With r²SCANh, we obtain for RbPSe6 in Pca21 (geometry: r2SCAN-rVV10) a calculated lowest direct bandgap of 2.69 eV.
Calculations on Co2MnSn in Fm-3m with r²SCAN+D3 yield a formation enthalpy of -0.17 eV atom⁻¹. Experiment gives it a formation enthalpy of -62.41 kJ/mol (powder, 298 K, high-temperature direct synthesis calorimetry).
Calculations on Gd4GaSbS9 in Aea2 (on the r2SCAN structure) with r²SCAN with independent particles and HSE06's gap, where absorption reaches 1 per μm (remark: by direct transitions alone, 0.09 eV above the indirect gap) yield a calculated optical energy gap of 3.20 eV. When it is measured, the band gap is 2.41 eV (orthorhombic).
Calculations on Sr3Cr2O8 in R-3m with r²SCAN+D3 yield a cell parameter a of 5.530 angstrom and a c of 20.137 angstrom. Experiment gives Sr3Cr2O8 (R-3m) a = 5.562, c = 20.221 Å (diffraction).
With PBEsol, we obtain for UB2 in P6/mmm an average volume per atom of 10.7 Å³ per atom. As measured, UB2 (P6/mmm) has a volume of 11.28 Å³/atom (diffraction).
Calculations on CaZn2P2 in P-3m1 with revTPSS yield a cell parameter a of 4.006 angstrom and a c of 6.768 angstrom. As measured, it has a = 4.038, c = 6.836 Å (trigonal P-3m1 Zintl phase, powder X-ray diffraction refinement).
Calculations on α-CsCl in Pm-3m with r²SCANh yield a calculated energy band gap of 6.63 eV. When it is measured, the band gap is 8.3 eV (CsCl type, mostly low-temperature values).
With revTPSS, we obtain for monoclinic CrCl3 an average volume per atom of 28.6 Å³ per atom. As measured, CrCl3 (P3212) has a volume of 22.60 Å³/atom (diffraction).
With RPBE, we obtain for t-Se (remark: it relaxed far from the starting structure) an average volume per atom of 54.3 Å³ per atom. Experiment gives it a volume of 27.26 Å³/atom (diffraction).
With SCAN, we obtain for NdVO4 in I41/amd (remark: without LO-TO splitting) a highest optical phonon frequency at Γ of 900 1/cm. Measurements on it find a highest zone-centre phonon of 871 cm⁻¹ (Raman).
Calculations on hexagonal CdSe with HSEsol yield a calculated lowest direct bandgap of 1.48 eV. When it is measured, the band gap is 1.73 eV (wurtzite).
Calculations on W5Si3-type Cr5Si3 with MS2 (remark: in its own antiferromagnetic order) yield a magnetization M of 0.00 μB/atom.
Calculations on Re2P in Pnma with r2SCAN yield an isotropic shear modulus of 197 GPa, an effective isotropic Young modulus Y of 490 GPa, an elastic modulus C11 of 677 GPa, an elastic modulus C13 of 204 GPa, an elastic modulus C33 of 528 GPa and an elastic modulus C44 of 222 GPa.
Calculations on wurtzite ZnS in P63mc with PBE0 yield a calculated lowest direct bandgap of 4.03 eV. In the lab, it shows a band gap of 3.91 eV (2H, 2 K, gap at Gamma).
Calculations on AgAlTe2 in I-42d with BLYP yield a formation enthalpy of -0.51 eV atom⁻¹.
With HSE06, we obtain for Tl2TeBr6 in P4/mnc a calculated energy band gap of 2.83 eV. When it is measured, the optical gap is 2.06 eV (optical).
Calculations on rock-salt BaO with HSE06 (remark: of the electrons alone, at long wavelengths) yield a refraction index of 1.92 and a birefringence of 0.000. Experiment gives it a refractive index of 1.98 (at 589.3 nm, 293 K).
With HSE06, we obtain for InVO4 in Cmcm a formation enthalpy of -2.13 eV atom⁻¹.
With LAK, we obtain for celestine (SrSO4) in Pnma an average volume per atom of 12.9 Å³ per atom. Experimentally, it has a volume of 12.83 Å³/atom (diffraction).
With PBE, we obtain for Tl6SI4 in P4/mnc a formation enthalpy of -0.60 eV atom⁻¹. Measurements on it find a formation enthalpy of -595.1 kJ/mol (298 K, EMF).
Calculations on monoclinic NiWO4 (r2SCAN-optimized structure) with HSE06 (remark: on the structure from r²SCAN) yield an optical permittivity ε_opt of 4.98.
With HSE06, we obtain for inverse spinel MgIn2S4 in Imma a calculated energy band gap of 2.00 eV.
Calculations on AgBiP2S6 in P-1 (geometry: r2SCAN-rVV10) with B3LYP (remark: it relaxed far from the starting structure) yield a calculated lowest direct bandgap of 2.55 eV. As measured, it has a band gap of 1.7 eV (powder, 295 K, diffuse reflectance).
With HSEsol, we obtain for L10 FePt in P4/mmm an average volume per atom of 13.7 Å³ per atom. Experimentally, it has a volume of 13.70 Å³/atom (diffraction).
With optB86b-vdW, we obtain for CsPbI2Br in Pnma a cell parameter a of 9.025 angstrom, a lattice parameter b of 11.641 angstrom and a c of 8.464 angstrom.
Calculations on marcasite-type RuSb2 with HSE06 yield a calculated energy band gap of 0.49 eV. In the lab, it shows a band gap of 0.3 eV (powder, 300 K, thermal activation of conductivity).
Calculations on TeCl4 in C2/c with r2SCAN yield a cell parameter a of 17.284 angstrom, a lattice parameter b of 10.711 angstrom, a c of 15.464 angstrom and a lattice parameter β of 116.75 deg.
Calculations on alpha-CoI2 with PBE0 yield a formation enthalpy of -0.62 eV atom⁻¹. Experimentally, CoI2 (P-3m1) has a formation enthalpy of -88.7 kJ/mol (298 K).
Calculations on AuTeI in P21/c (geometry: r2SCAN-rVV10) with QSGW with the vertex yield a calculated energy band gap of 1.56 eV. Measurements on it find an optical gap of 0.9 eV (approximate value, spectral reflectance).
With revPBE+D3, we obtain for K3Cr2P3S12 in P21/c (remark: it relaxed far from the starting structure) an average volume per atom of 24.2 Å³ per atom. Experimentally, it has a volume of 26.15 Å³/atom (diffraction).
Calculations on UAs2 in P4/nmm with rev-vdW-DF2 yield a formation enthalpy of -0.67 eV atom⁻¹. In experiments on it, the formation enthalpy is -251 kJ/mol (298 K).
With vdW-DF2, we obtain for Heusler Rh2MnSn in Fm-3m an average volume per atom of 16.8 Å³ per atom. In experiments on it, the volume is 15.20 Å³/atom (diffraction).